Computed values

- InGa4N5 (I-4): HSE06 calculated smallest direct gap 2.346 eV; vs lab value: InGa4N5 (alloy, P63mc): band gap = 2.58 eV (film, 51 nm, band-edge photoluminescence peak)
- Be<sub>2</sub>CdSe<sub>3</sub> (Cc): r2SCAN hole mass (harmonic mean over directions) 0.459 m_e, highest zone-centre vibration of the computed cell 507.9 cm⁻¹
- LiGeSb (P63mc): HSE06 volume 23.9 Å³/atom
- Zr4PdZn (P4/mmm): r2SCAN+D3(BJ) density of states within about 0.2 eV of the Fermi level 0.648 states/eV per atom
- CaIn<sub>2</sub>O<sub>4</sub> (calcium indate) (Fd-3m), (001)-plane biaxial strain: -3.6%, cell clamped out of plane: r2SCAN lowest optical phonon at the zone centre (negative if imaginary) 80.95 cm⁻¹
- WCo2 (Fd-3m): LDA calculated band gap 0.00 eV
- SrCaMnSeO6 (I-4): PET-OMat-S (machine-learned potential) (remark: not the ground state) highest zone-centre vibration of the computed cell 545.5 cm⁻¹
- Hf3MoC2Si2 (P3m1): LDA (VWN) density of states within about 0.2 eV of the Fermi level 0.338 states/eV per atom